At the DFT (r2SCAN) level, Li3AlP2 (Cmce) shows an ion-clamped dielectric constant (r²SCAN) of 6.29. At the DFT (r2SCAN) level, MgAl2Si10O24 (P1) shows an ion-clamped dielectric constant (r²SCAN) of 1.94. Experiment gives SiC (F-43m) an electronic permittivity of 6.52. According to DFT (r2SCAN), SiC (Cmc21) has an ion-clamped dielectric constant (r²SCAN) of 6.41. At the DFT (r2SCAN) level, kesterite Cu2ZnSiS4 (I-4) shows an ion-clamped dielectric constant (r²SCAN) of 6.82. According to DFT (r2SCAN), Ag2In2SF6 (Fd-3m) has an ion-clamped dielectric constant (r²SCAN) of 3.91. According to DFT (r2SCAN), ZnSiN2 (Pmc21) has an ion-clamped dielectric constant (r²SCAN) of 4.82. According to DFT (r2SCAN), Pb8Ti15TcO39N (Cm) has an ion-clamped dielectric constant (r²SCAN) of 5.00. According to DFT (r2SCAN), Cu3Be2B3Te8 (P2221) has an ion-clamped dielectric constant (r²SCAN) of 9.94.